Calculated properties

Calculations on CaIrCu (space group Imma) with r²SCAN yield a resistivity ρ at 300 K of 63.3 uOhm cm.

Calculations on Ca2SiAl (space group Cmcm) (in the Ca2GaAl lattice) with r²SCAN yield a resistivity ρ at 300 K of 51.7 uOhm cm.

Calculations on MgZrRhCu (space group F-43m) with r²SCAN yield a resistivity ρ at 300 K of 31.1 uOhm cm.

With PBEsol, we obtain for ZnScS2 (space group R-3m) a resistivity ρ at 300 K of 58.1 uOhm cm.

Calculations on TiAu3 (space group I4/mmm) with PBEsol yield a resistivity ρ at 300 K of 36.0 uOhm cm.

Calculations on hcp magnesium (-3.6% axial strain along [11-20] at fixed cross-section) with PBEsol yield a resistivity ρ at 300 K of 3.5 uOhm cm. In the lab, unstrained Mg (P63/mmc) shows a resistivity of 4.4 μΩ cm (293 K).

Calculations on Pt6Ag2B (space group Fm-3m) with r²SCAN yield a resistivity ρ at 300 K of 21.5 uOhm cm.

Calculations on ScPt2Ag (space group I4/mmm) with PBEsol yield a resistivity ρ at 300 K of 8.3 uOhm cm.

With r²SCAN, we obtain for Y2HfN3 (space group P-3m1) a resistivity ρ at 300 K of 15.5 uOhm cm.

With r²SCAN, we obtain for Zr2PdSb3 (space group P-4m2) a resistivity ρ at 300 K of 39.5 uOhm cm.

Calculations on VWN (space group Imma) with r²SCAN yield a resistivity ρ at 300 K of 35.7 uOhm cm.

With PBEsol, we obtain for LiPdH (space group P4/mmm) a resistivity ρ at 300 K of 7.1 uOhm cm.

Calculations on Cu2Pt (space group Cmcm) with PBEsol yield a resistivity ρ at 300 K of 3.5 uOhm cm.

Calculations on La3AgAl3Ge2 (space group P-62m) with PBEsol yield a resistivity ρ at 300 K of 116.1 uOhm cm.

Calculations on Ti2TaAlC2 (space group P6_3mc) with PBEsol yield a resistivity ρ at 300 K of 29.4 uOhm cm.

With PBEsol, we obtain for HfZrTa2Si2 (space group Fmm2) a resistivity ρ at 300 K of 26.9 uOhm cm.

With r²SCAN, we obtain for AlB2-type vanadium diboride a resistivity ρ at 300 K of 8.0 uOhm cm. In experiments on it, the resistivity is 16 μΩ cm.

With r²SCAN, we obtain for PdTe2 (space group Pnnm) a resistivity ρ at 300 K of 42.8 uOhm cm. When PdTe2 (P-3m1) is measured, the resistivity is 23 μΩ cm (single crystal, 295 K, electrical transport).

With PBEsol, we obtain for W3MoAl2C2 (space group P3m1) a resistivity ρ at 300 K of 27.3 uOhm cm.

With PBEsol, we obtain for Zr2CO (space group R-3m) (at 2 GPa) a resistivity ρ at 300 K of 14.5 uOhm cm.

Calculations on ZrNbSiC (space group P6_3mc) (in the ZrNbAlC lattice) with PBEsol yield a resistivity ρ at 300 K of 25.7 uOhm cm.

Calculations on WGeSi (space group Cmmm) with PBEsol yield a resistivity ρ at 300 K of 16.9 uOhm cm.

With PBEsol, we obtain for MoGe (space group Cmcm) a resistivity ρ at 300 K of 26.5 uOhm cm.

Calculations on YZrTe (space group P4/nmm) (on the lattice of ScZrTe) with PBEsol yield a resistivity ρ at 300 K of 21.7 uOhm cm.

With r²SCAN, we obtain for fluorite-type nickel disilicide (+2.4% biaxial strain parallel to (111)) a resistivity ρ at 300 K of 11.7 uOhm cm. Experiment gives unstrained NiSi2 (Fm-3m) a resistivity of 50 μΩ cm (295 K).

With PBEsol, we obtain for CaLaSi2 (space group Amm2) a resistivity ρ at 300 K of 50.3 uOhm cm.

Calculations on TiVMoCo (space group F-43m) with r²SCAN yield a resistivity ρ at 300 K of 21.8 uOhm cm.

Calculations on Hf2Ta3NbN6 (space group P-6m2) with r²SCAN yield a resistivity ρ at 300 K of 46.6 uOhm cm.

Calculations on Sc3NiAl5 (space group P-62m) (in the La3NiAl5 lattice) with r²SCAN yield a resistivity ρ at 300 K of 49.9 uOhm cm.

Calculations on HfTiNS (space group R3m) with r²SCAN yield a resistivity ρ at 300 K of 38.8 uOhm cm.

Calculations on Ti3VC2As2 (space group P3m1) with r²SCAN yield a resistivity ρ at 300 K of 67.9 uOhm cm.

With PBEsol, we obtain for RuSn2 (space group I4/mcm) a resistivity ρ at 300 K of 33.1 uOhm cm.